formula; space group; functional; result; measured
InBr; Cmcm; PBE; volume 34.2 Å3/atom; volume 32.67 Å³/atom (diffraction)
Lu2YSc3O9 (lutetium yttrium scandium oxide); #156; r2SCAN; orientationally averaged effective hole mass (harmonic average) 0.996 m0; -